DFT (r2SCAN) run on Sn4SSe6Te in P3m1, +4.5% uniaxial strain along [11-20] finished: DOS within ~0.4 eV of EF = 0.123 states/eV per atom
DFT-PBEsol run on MgO3Zn2 in I-4m2, tetragonal, biaxial ε∥ = +2%, (110) plane finished: strain along the (110) plane normal = -3.112 %
DFT-PBEsol run on B4CaO7 in Cmcm, orthorhombic, biaxial ε∥ = +1.2%, (001) plane finished: computed Eg^dir = 6.799 eV
PET-MAD-S 1.6 (machine-learned potential) run on Ac2BiLi4Rb2Sb3 in Cm, monoclinic finished: atomic volume = 32.5 Å^3/atom
DFT (r2SCAN) run on MnS4Ti2 in C2/m, monoclinic, 2 GPa finished: DOS within ~0.2 eV of EF = 0.345 states/eV per atom, spin polarisation in the vicinity of the Fermi level = -37.18 %, maximum site-projected spin moment = 3.497 μ_B
hybrid DFT (HSE06) run on Pd2Ni in I4/mmm, spins alternating (001) planes (remark: doubtful: it includes the strain energy of another functional's geometry) finished: total energy relative to the FM-initialised calculation = 37.22 meV per Ni atom
DFT (r2SCAN) run on HgSTeZn in R3m, rhombohedral (remark: doubtful: the gap is so narrow that the bands may be crossed or inverted) finished: computed Eg^dir = 0.074 eV
DFT (r2SCAN) run on Sn4Ti6Zr in R-3m, rhombohedral, (0001) in-plane biaxial strain of +2%, no out-of-plane cell relaxation finished: DOS within ~0.4 eV of EF = 1.027 states/eV per atom, strain energy = 11.73 meV atom⁻¹, average in-plane stress (tensile positive) = 4.863 GPa
PBEsol+SOC run on FePdTi2 in P4/mmm, tetragonal finished: DOS within ~0.2 eV of EF = 1.049 states/eV per atom, maximum site-projected spin moment = 0.979 μ_B, maximum absolute m_orb over all atomic sites = 0.020 μ_B
r2SCAN+SOC run on C6H12AgN2O8 in P-1, triclinic (remark: doubtful: the average over energy may be far from the value at the Fermi level itself, and can even change the other way) finished: DOS within ~0.4 eV of EF = 0.097 states/eV per atom
HLE17 run on O2Si in Cc, monoclinic, under +1.5% shear between [010] and [001] finished: computed Eg^dir = 6.992 eV [expt.: unstrained O2Si (P42/mnm): optical gap = 8.75 eV (single crystal, 290 K, optical absorption threshold)]
SCAN run on CuGaPd2 in P4/mmm, tetragonal, biaxial ε∥ = +0.8%, (001) plane finished: computed band-gap energy = 0.00 eV
AM05 run on Cd12V in Im-3, cubic finished: DOS within ~0.4 eV of EF = 0.492 states/eV per atom, spin polarisation in the vicinity of the Fermi level = 16.60 %, maximum site-projected spin moment = 2.579 μ_B
PET-OMat-S (machine-learned potential) run on Mn2Ni3 in R-3m, rhombohedral, biaxial ε∥ = -1.2%, (10-10) plane finished: strain energy = 3.809 meV atom⁻¹, average in-plane stress (tensile positive) = -4.768 GPa
DFT (r2SCAN) run on MgCdZn2O4 in R3m, +3% biaxial strain in the (11-20) plane, other dimensions held finished: conduction-band effective mass = 0.20 mₑ
DFT (r2SCAN) run on Zr3Pd2PtIn3 in P-62m finished: enthalpy of formation = -0.74 eV atom⁻¹
r2SCAN+rVV10 run on Ti3Te4 in R-3m finished: enthalpy of formation = -0.54 eV atom⁻¹
WC run on AuBa6Cd in I4/mmm, tetragonal finished: DOS within ~0.2 eV of EF = 1.061 states/eV per atom
DFT-PBEsol run on AlIn3N3P in P3m1, trigonal finished: atomic volume = 16.2 Å^3/atom
DFT (LDA) run on GeSiV6 in Pm-3, cubic, 6 GPa finished: DOS within ~0.2 eV of EF = 1.512 states/eV per atom
DFT (LDA) run on HfPt6Ge6 in P6/mmm finished: DOS within ~0.4 eV of EF = 0.580 states/eV per atom
hybrid DFT (HSE06) run on Cs3F4Tl in R3m, rhombohedral finished: atomic volume = 27.4 Å^3/atom
DFT (r2SCAN) run on Au3F7Fe in Cmmm, orthorhombic finished: magnetic moment per atom = 0.37 μB per atom
DFT-PBEsol run on MgHgPb2As4 in I-4, on the lattice of MgHgSn2As4 finished: single-crystal elastic constant C44 = 21.81 GPa, VRH Poisson's ratio = 0.379, polycrystalline longitudinal sound velocity = 3.409 km s⁻¹, aggregate shear-wave velocity VS = 1.505 km s⁻¹, Debye temperature (elastic) = 166.8 K